At the r2SCAN level, intermetallic Os4Ir (space group R3m, no. 160) shows a shear modulus μ of 267 GPa and a Young's modulus E of 661 GPa. According to an optimally tuned hybrid with spin-orbit coupling, LaCO (space group C2/m) has a computed energy band gap of 5.42 eV. At the r2SCAN level, the cesium chromium sulfide CsCrS2 (space group R-3m, no. 166) shows a mean atomic volume of 23.1 Å³ per atom. At the PBE level, MgH2P2O5 (space group Ama2, no. 40) shows a mean atomic volume of 27.0 Å³ per atom. According to HSE06, the calcium lead selenide CaPb4Se5 (space group I4/m, no. 87) has a computed minimum direct band gap of 1.50 eV. According to r2SCAN, MnTiO4 (space group I41md) has a shear modulus μ of 120 GPa and a Young's modulus E of 309 GPa. According to r2SCAN, La2MnFeSi2 (space group P-4m2) (remark: the magnetic order is undecided) has a maximum on-site magnetic moment of 3.48 μB, a saturation magnetic polarisation Js of 0.10 T and a magnitude of the spin polarization at the Fermi level of 34 %. According to r2SCAN, the tantalum molybdenum nitride TaMo2N2 (space group P63/mmc, no. 194) has a shear modulus μ of 149 GPa and a Young's modulus E of 389 GPa. At the r2SCAN level, the vanadium manganese arsenide VMn2As (space group Fm-3m, no. 225) shows a total magnetic moment per atom of 1.06 μB per atom. At the a fit to the RPA's screening (on r2SCAN's bands) level, vacancy-ordered double perovskite Cs2SnBr6 (space group Fm-3m, no. 225) shows an inverse screening length of 1.20 Å⁻¹. According to HSE06, the barium bismuth cobalt oxide Ba2BiCoO6 (space group I4/mmm, no. 139) has a computed minimum direct band gap of 1.71 eV and a density ρ of 7.58 g/cc. According to r2SCAN, Si(CN2)2 (space group P-4n2) has a total magnetic moment per atom of 0.00 μB per atom. According to r2SCAN, AgInSn2S6 (space group C2/c) has a mean atomic volume of 23.3 Å³ per atom. At the r2SCAN level, BaZn2Ge2O7 (space group Cmcm, no. 63) shows a mean atomic volume of 15.1 Å³ per atom. At the r2SCAN+rVV10 level, Cs3Zn4Sb5O18 (space group C2, no. 5) shows a density ρ of 4.89 g/cc and an atomization energy per atom of 4.16 eV per atom. At the derived from the RPA on formation and cohesion (on PBEsol's orbitals) level, the lithium vanadium nitride LiVN2 (space group Pna21, no. 33) shows a ΔEf per N atom (RPA) of -1.48 eV. According to HSE06, the sodium barium palladium hydride NaBaPdH3 (space group P63/mmc, no. 194) has a total magnetic moment per atom of 0.00 μB per atom. According to r2SCAN, intermetallic Zr5Pt3Cu (space group P63/mcm, no. 193) has an E_f of -0.77 eV per atom. According to PBE, the zinc beryllium oxide Zn2BeO3 (space group Cmc21, no. 36) has a density ρ of 5.10 g/cc, a ΔE vs. competing phases of 27 meV atom⁻¹ and an atomization energy per atom of 4.39 eV per atom. According to r2SCAN, the niobium molybdenum cobalt boride NbMo2Co2B5 (space group Cmcm, no. 63) has an incompressibility of 284 GPa. According to r2SCAN+rVV10, the manganese chromium sulfide Mn4CrS5 (space group C2221, no. 20) has a computed energy band gap of 0.37 eV. At the r2SCAN+U level, orthorhombic CaMoO3 shows a total magnetic moment per atom of 0.00 μB per atom. According to r2SCAN, the barium indium rhenium oxide Ba2InReO6 (space group Fm-3m, no. 225) has a maximum on-site magnetic moment of 0.94 μB, a saturation magnetic polarisation Js of 0.17 T, a magnitude of the spin polarization at the Fermi level of 100 % and an energy gain of the FM state over the most stable alternative spin configuration of 5 meV per magnetic atom. According to r2SCAN, LaCr2SiN (space group Cmcm, no. 63) has a mean atomic volume of 16.1 Å³ per atom. According to PBE0, cubic perovskite NaBeF3 has an E_f of -3.02 eV per atom. At the r2SCAN+U level, the bismuth iron aluminum oxide Bi2FeAlO6 (space group R3, no. 146) shows an E_f of -1.93 eV per atom. According to PBE, intermetallic Ti3Al (space group I4/mmm, no. 139) has a mean atomic volume of 16.8 Å³ per atom. Experiment gives Ti3Al (P63/mmc) a volume of 16.72 Å³/atom (300 K, diffraction). According to DD-RSH-CAM with spin-orbit coupling, cubic CdTe (space group F-43m, no. 216) has a computed energy band gap of 1.74 eV. In experiments on it, the band gap is 1.49 eV (300 K). According to r2SCAN, the potassium beryllium fluoride K3BeF5 (space group I4/mcm, no. 140) has a total magnetic moment per atom of 0.00 μB per atom. At the PBE level, the thallium gallium fluoride Tl3GaF6 (space group R-3, no. 148) shows an E_f of -2.16 eV per atom. At the r2SCAN level, LiAuGa (space group Fmmm) shows a density ρ of 8.76 g/cc, an atomization energy per atom of 3.00 eV per atom and a density of states at the Fermi energy of 0.26 per eV per atom. At the PBEsol+DMFT at 600 K, paramagnetic level, AlCr(BO3)2 (space group R-3, no. 148) (double counting: following, kelvin: 600) shows a largest persistent on-site moment along one axis in the paramagnetic DMFT solution of 3.0 μB and a maximum DMFT instantaneous local moment √⟨m_z²⟩ of 3.11 μB.